{"compound": "monoclinic NiWO4", "system": "(010) biaxial strain, ε = -0.75%", "method": "SCAN+rVV10", "remark": "not the ground state", "maximum spin magnetic moment on a single atom [Bohr magnetons]": 1.686, "experimental value": "NiWO4 (P2/c): ordered moment 2.25 μB (for Ni, by neutron diffraction, on a single crystal)"}
{"compound": "CdIn2Se4", "space_group": "I-42m, #121", "method": "DFT (r2SCAN)", "softest optical mode frequency at q = 0 (negative if unstable) [cm-1]": 56.43}
{"compound": "Ga2AlP2As", "space_group": "I-4m2, #119", "method": "PET-OMat-S (machine-learned potential)", "remark": "without LO-TO splitting", "ω_max(Γ) [cm-1]": 422}
{"compound": "Ta5VN6", "space_group": "P-6", "method": "DFT (r2SCAN)", "theoretical electronic band gap [eV]": 0.0}
{"compound": "Y3RhGa3Si2", "space_group": "P-62m, #189", "method": "r2SCAN+SOC", "V/N [Å3/atom]": 19}
{"compound": "HgCd3Te4", "space_group": "Amm2, #38", "method": "DFT (r2SCAN)", "softest optical mode frequency at q = 0 (negative if unstable) [cm-1]": 20.60, "direction-averaged lattice contribution to the thermal conductivity at room temperature [W m⁻¹ K⁻¹]": 1.817, "average lattice thermal conductivity of the isotopically pure crystal at room temperature [W m⁻¹ K⁻¹]": 1.828}
{"compound": "antiperovskite Mg3NBi", "method": "DFT (r2SCAN)", "V/N [Å3/atom]": 17}
{"compound": "KIF6", "space_group": "R-3, #148", "method": "HSE06+BSE", "E_b (lowest direct exciton) [eV]": 2.126, "spectral position of the lowest-energy bright exciton [eV]": 2.870, "BSE refractive index at 589 nm": 1.794}
{"compound": "Nb2N", "space_group": "P42/mnm, #136", "method": "HISS", "density of states within about 0.2 eV of the Fermi energy [states/eV per atom]": 0.547}
{"compound": "HfAgZn", "space_group": "P-6m2, #187", "method": "DFT (r2SCAN)", "a [Å]": 4.557, "c-axis length [Å]": 2.904, "D_calc [g/cc]": 11.19, "average distance from each atom to its closest neighbor [Å]": 2.722}
{"compound": "MgMnO3", "space_group": "R-3, #148", "method": "hybrid DFT (HSE06)", "remark": "not the ground state", "theoretical electronic band gap [eV]": 4.0}
{"compound": "BaSrSe2O8", "space_group": "R-3, #148", "method": "r2SCAN+D3(BJ)", "softest optical mode frequency at q = 0 (negative if unstable) [cm-1]": 65.85, "mean high-frequency relative permittivity": 2.834, "n_avg (long-wavelength limit, mean over directions)": 1.683, "birefringence (n_e − n_o)": -0.037}
{"compound": "PdAs2", "space_group": "C2/c, #15", "method": "DFT (PBEsol)", "remark": "doubtful", "direction-averaged hole mass m_h (harmonic mean) [m_0]": 0.191}
{"compound": "MnZnSn2O6", "space_group": "R3", "method": "DFT (PBEsol)", "density of states within about 0.2 eV of the Fermi energy [states/eV per atom]": 0.234, "spin polarization around the Fermi energy [%]": 96.56, "modulus of rigidity (Hill average) [GPa]": 41.70, "E_VRH [GPa]": 114.9, "elastic constant C11 [GPa]": 279.8, "elastic constant C12 [GPa]": 151.2}
{"compound": "Fe2PtPd", "space_group": "P4/mmm", "system": "+0.8% biaxial strain in the (001) plane", "method": "hybrid DFT (HSE06)", "net magnetic moment μ [μB per atom]": 1.9}
{"compound": "MgZrIrNi", "space_group": "F-43m, #216", "method": "DFT-LDA", "softest optical mode frequency at q = 0 (negative if unstable) [cm-1]": 148.4}
{"compound": "LaAgCuZn3", "space_group": "P-6m2, #187", "method": "DFT-LDA", "density of states within about 0.2 eV of the Fermi energy [states/eV per atom]": 0.511}
{"compound": "Cu2SiS3", "space_group": "Cmc21, #36", "system": "uniaxially strained by -2% along [100]", "method": "DFT (r2SCAN)", "remark": "without LO-TO splitting", "ω_max(Γ) [cm-1]": 561}
{"compound": "TiIrCoAl", "space_group": "F-43m, #216", "system": "under 12 GPa", "method": "SevenNet-l3i5 (machine-learned potential)", "remark": "without LO-TO splitting", "ω_max(Γ) [cm-1]": 289}
{"compound": "rhombohedral BaTiO3", "system": "(0001) biaxial strain, ε = +1.6%", "method": "DFT (r2SCAN)", "out-of-plane strain normal to (0001) [%]": -0.377}
{"compound": "TiVCN", "space_group": "P4mm", "method": "hybrid DFT (HSE06)", "formation energy per atom [eV atom⁻¹]": -1.1}
{"compound": "pyrite-type GeN2", "space_group": "Pa-3", "method": "DFT (PBEsol)", "static k value": 16}
{"compound": "VAu", "space_group": "P4/nmm, #129", "system": "under 4 GPa", "method": "MACE-MPA-0 (machine-learned potential)", "V/N [Å3/atom]": 15}
{"compound": "Mg3Cd2Se5", "space_group": "I-4m2, #119", "method": "PET-MAD-S 1.6 (machine-learned potential)", "softest optical mode frequency at q = 0 (negative if unstable) [cm-1]": 40.09}